DFT results

We ran r2SCAN on La₂Ni₂In (Pbam) and found that its shear modulus of elasticity is 26 GPa and its Young's modulus is 69 GPa.

When NdHoZr₂O₇ (Imma) is calculated with r2SCAN, the shear modulus of elasticity is 96 GPa and the Young's modulus is 245 GPa.

We ran r2SCAN on MnRh₃₆Sn₂₃ (R3) and found that its shear modulus of elasticity is 49 GPa and its Young's modulus is 134 GPa.

When Zr₂InN (P6₃/mmc) is calculated with PBEsol, the shear modulus of elasticity is 86 GPa and the Young's modulus is 216 GPa.

We ran r2SCAN on CaRhSn₂ (Cmcm) and found that its shear modulus of elasticity is 39 GPa and its Young's modulus is 99 GPa.

We ran r2SCAN+rVV10 on Y₄TiSi₂O₉F₆ (Cmcm) and found that its shear modulus of elasticity is 62 GPa and its Young's modulus is 161 GPa.

We ran r2SCAN on Ta₄Nb₂W₃ (P3̄m1) and found that its shear modulus of elasticity is 63 GPa and its Young's modulus is 174 GPa.

When K₂CuAsSe₄ (Fddd) is calculated with r2SCAN, the shear modulus of elasticity is 8 GPa and the Young's modulus is 21 GPa.

When Sc₂InTe (P6₃/mmc) is calculated with r2SCAN, the shear modulus of elasticity is 31 GPa and the Young's modulus is 80 GPa.

When Hf3N2 (Immm) is calculated with r2SCAN, the shear modulus of elasticity is 114 GPa and the Young's modulus is 290 GPa.

We ran r2SCAN on tetragonal Mo₅Si₃ (I4/mcm) and found that its shear modulus of elasticity is 132 GPa and its Young's modulus is 337 GPa. When it is measured, the shear modulus is 126 GPa (single crystal, average of single-crystal elastic constants) and the Young's modulus is 323 GPa (single crystal, average of single-crystal elastic constants).

We ran r2SCAN on NiCo8Rh15S32 (R-3m) and found that its shear modulus of elasticity is 48 GPa and its Young's modulus is 124 GPa.

We ran r2SCAN on Rh₂InTe (P2₁/c) and found that its shear modulus of elasticity is 51 GPa and its Young's modulus is 134 GPa.

When K₂Cu₂HfSe₄ (C2/m) is calculated with r2SCAN, the shear modulus of elasticity is 25 GPa and the Young's modulus is 63 GPa.

We ran r2SCAN on Li2CuIn2 (R-3m) and found that its shear modulus of elasticity is 34 GPa and its Young's modulus is 85 GPa.

We ran PBEsol on Zr₅C₃As₂ (R3̄m) and found that its shear modulus of elasticity is 91 GPa and its Young's modulus is 235 GPa.

When Zn4OS3 (P-43m) is calculated with r2SCAN, the shear modulus of elasticity is 37 GPa and the Young's modulus is 97 GPa.

When MnOCl (P2₁/m) is calculated with r2SCAN+rVV10, the shear modulus of elasticity is 25 GPa and the Young's modulus is 61 GPa.

When RuZn₁₅Sn₁₆Sb₃₂ (P4̄) is calculated with PBEsol, the shear modulus of elasticity is 21 GPa and the Young's modulus is 55 GPa.

We ran r2SCAN+rVV10 on LuNbGe (P4/nmm) and found that its shear modulus of elasticity is 55 GPa and its Young's modulus is 143 GPa.

We ran r2SCAN on hexagonal RbMgF₃ and found that its shear modulus of elasticity is 40 GPa and its Young's modulus is 99 GPa.

When Zr15VSi16 (Cm) is calculated with PBEsol, the shear modulus of elasticity is 100 GPa and the Young's modulus is 245 GPa.

When Sr₂₄YIr₇O₄₈ (P1̄) is calculated with r2SCAN, the shear modulus of elasticity is 46 GPa and the Young's modulus is 119 GPa.

We ran r2SCAN+rVV10 on Pb₂CdI₆ (P3̄1m) and found that its shear modulus of elasticity is 7 GPa and its Young's modulus is 18 GPa.